{"formula": "Pd3Ru", "sg": "Pm-3m", "xc": "WC", "density of states within about 0.2 eV of the Fermi energy [states/eV per atom]": 1.528, "G_Hill [GPa]": 97.39, "modulus of elasticity (Hill average) [GPa]": 257.2, "stiffness matrix element C11 [GPa]": 319.9, "stiffness matrix element C12 [GPa]": 198.6, "stiffness matrix element C44 [GPa]": 133.7}
{"formula": "AsBiTe", "sg": "Pnma", "xc": "LDA", "remark": "doubtful: the gap is so narrow that the bands may be crossed or inverted", "calculated minimum direct band gap [eV]": 0.205}
{"formula": "ordered Sc0.2In0.6Al0.2N", "sg": "Imm2", "case": "+2% equibiaxial strain in (001)", "xc": "GAM", "volume [Å3/atom]": 15.0}
{"formula": "Ag2GeMgSe4", "sg": "Fmm2", "xc": "r2SCAN", "ρ [g/cm³]": 5.049, "average nearest-neighbor distance ⟨dNN⟩ [Å]": 2.475}
{"formula": "CoFeNi5Pd4", "sg": "Cm", "case": "-3% equibiaxial strain in (001)", "xc": "PBEsol", "density of states within about 0.4 eV of the Fermi energy [states/eV per atom]": 1.122, "spin polarization near the Fermi level [%]": -52.94, "largest atomic spin magnetic moment [μB]": 2.874, "E(ε) − E(0) [meV per atom]": 22.34, "average of the two in-plane principal stresses (tension taken as positive) [GPa]": -9.922}
{"formula": "Hg3Zn4S5Se2", "sg": "R3m", "xc": "MACE-MPA-0 (machine-learned potential)", "G_Hill [GPa]": 18.49, "modulus of elasticity (Hill average) [GPa]": 49.71, "stiffness matrix element C11 [GPa]": 74.88, "stiffness matrix element C12 [GPa]": 38.77, "stiffness matrix element C13 [GPa]": 36.93, "stiffness matrix element C33 [GPa]": 108.9}
{"formula": "ordered HgSi0.25Ge0.75", "sg": "Pmm2", "xc": "PBEsol", "E_form [eV per atom]": 0.20}
{"formula": "ordered Ba0.5Sr0.5ZrO3", "sg": "Imm2", "case": "uniaxially strained by +2% along [100], zero transverse strain", "xc": "PBEsol", "E(ε) − E(0) [meV per atom]": 4.361, "uniaxial stress (+ tensile, − compressive) [GPa]": 5.236}
{"formula": "Hf10PdPt", "sg": "C2/m", "xc": "r2SCAN", "Debye temperature from elastic constants [K]": 222.8}
{"formula": "PtCu5", "sg": "P4/mmm", "xc": "PBEsol", "E_form [eV per atom]": -0.04}
{"formula": "Mn5Co6Ge", "sg": "Immm", "case": "+2% uniaxial strain along [001]", "xc": "r2SCAN", "volume [Å3/atom]": 11.6}
{"formula": "Ba2ZnGa", "sg": "Imm2", "xc": "r2SCAN+SOC", "average vF [10⁵ m/s]": 3.810}
{"formula": "chromium nitride (CrN)", "sg": "I4/mmm", "observed": "CrN (Fm-3m): volume = 8.92 Å³/atom (diffraction)", "xc": "PBEsol", "volume [Å3/atom]": 8.5}
{"formula": "LiPt2Ta", "sg": "P4/mmm", "xc": "MACE-MPA-0 (machine-learned potential)", "E_form [eV per atom]": -0.67}
{"formula": "selenium dioxide (SeO2)", "sg": "I41/amd", "xc": "HSE06+D3(BJ)", "calculated Eg [eV]": 0.83}
{"formula": "ordered Mg1.75Cd0.25Si", "sg": "P-43m", "case": "strained +0.75% in shear between [110] and [001]", "xc": "PET-OMat-S (machine-learned potential)", "E(ε) − E(0) [meV per atom]": 0.157, "shear stress τ [GPa]": 0.310}